Calculated properties

| formula | symmetry | system | measured | functional | remark | result |
|---|---|---|---|---|---|---|
| Sr2PbGeO4 | Pmm2 | - | - | PBEsol | doubtful | total (electronic + ionic) dielectric constant 9.2 |
| TiRuIr6 | P4/mmm | - | - | HISS | - | mean density of states in a window of roughly ±0.2 eV centred on EF 0.547 states/eV per atom |
| CuAgHgSiTe4 | I-4 | - | - | PBEsol | - | formation energy from the elements -0.07 eV/atom |
| GaAlN2 | P4/nmm | under biaxial strain of +1.6% in the (001) plane | - | sX-LDA | - | computed band-gap energy 2.79 eV |
| Ti2CuGe | P4/mmm | - | - | optPBE-vdW | - | cell volume per atom 15.1 Å³ per atom |
| Na2AuH5 | I4mm | - | - | HSE06 | - | computed Eg (direct) 2.806 eV |
| TaIrAu | Imm2 | - | - | PBEsol | - | mean density of states in a window of roughly ±0.2 eV centred on EF 0.473 states/eV per atom; mean Fermi speed 5.052 10⁵ m/s; Hill shear modulus 105.6 GPa; VRH-averaged elastic modulus E 278.9 GPa; polarization-averaged intraband plasma energy 4.726 eV; orientationally averaged ρλ figure of merit 12.64 10⁻¹⁶ Ω m² |
| Sn2SiGe | Imm2 | - | - | PBEsol | - | formation energy from the elements 0.09 eV/atom |
| Li2AlInSeS3 | P1 | - | - | HSE06 | doubtful: it includes the strain energy of another functional's geometry | excess enthalpy over a mechanical mixture of C2 Li2Al2SeS3 and C2 Li2In2SeS3 -0.608 meV/atom |
| HfNbN2 | P63/mmc | lattice parameters set to HfZrN2 values | - | PBEsol+SOC | doubtful | mean density of states in a window of roughly ±0.2 eV centred on EF 0.583 states/eV per atom |
| In3P2 | R-3m | - | - | GFN1-xTB (tight binding) | - | minimum optical phonon frequency ω_min at the Γ point (imaginary modes negative) 96.03 cm-1 |
| BaNiSi2 | R3m | - | - | SevenNet-0 (machine-learned potential) | - | elastic stiffness coefficient c44 17.78 GPa; Hill-averaged Poisson ratio 0.424; longitudinal wave velocity of the polycrystalline aggregate 4.090 km/s; vt (polycrystal) 1.481 km/s; Debye temperature derived from elastic moduli 181.0 K |
| ZrSc2Pt3Pd3In3 | Imm2 | - | - | PBEsol | - | bulk elastic modulus 155 GPa |
| CsCl3 | R-3m | - | - | r2SCAN | without LO-TO splitting | maximum zone-center phonon frequency (no LO-TO splitting) 268 cm-1 |
| red zinc diphosphide | - | uniaxial [001] strain of -2.25%, laterally clamped | unstrained ZnP2 (P41212): refractive index 3.115 (single crystal, at 632.8 nm, along c, 293 K) | PBEsol | doubtful | average high-frequency dielectric constant 10.39; direction-averaged n(0) 3.223 |
| CaAgP | F-43m | - | - | HSE06 | - | computed band-gap energy 0.74 eV |